DFT results

In experiments on Rh (Fm-3m), the volume is 13.75 Å³/atom (diffraction). Within DFT (LDA), Rh in Fm3̄m is found to have a volume of 13 Å³ per atom.
Within DFT-PBE, HfMoTiN₃ in Imm2 is found to have a density of states within about 0.2 eV of the Fermi level of 0.400 states/eV per atom.